First-principles data

Sn2ZrPbO6 in P4mm, at 5 GPa; r2SCAN; computed lowest direct band-gap energy E_dir 2.701 eV
In₂SnI₆ in No. 146; LDA; computed lowest direct band-gap energy E_dir 1.477 eV
RbKNaP in No. 186; LC-ωPBE; computed lowest direct band-gap energy E_dir 5.156 eV
CdTiSi2O7 in C2; QSGW; computed lowest direct band-gap energy E_dir 6.481 eV; median optical transition energy 12.88 eV
BeCd₅Te₆ in No. 156, -2.4% biaxial strain in the (11-20) plane; HSE06; computed lowest direct band-gap energy E_dir 1.760 eV
SrO₂ in No. 139, +1% uniaxial strain along [100]; r²SCANh; computed lowest direct band-gap energy E_dir 4.253 eV
InGa3N4 in R3m, +4.5% shear strain between [0001] and [1-100]; PBEsol+D3; computed lowest direct band-gap energy E_dir 0.589 eV; vs experiment: InGa3N4 (alloy, P63mc): band gap 2.55 eV (film, 105 nm, 295 K, optical transmission)
Ag2TiWO6 in R3, on the lattice of Ag2HfWO6; HSE06; computed lowest direct band-gap energy E_dir 3.735 eV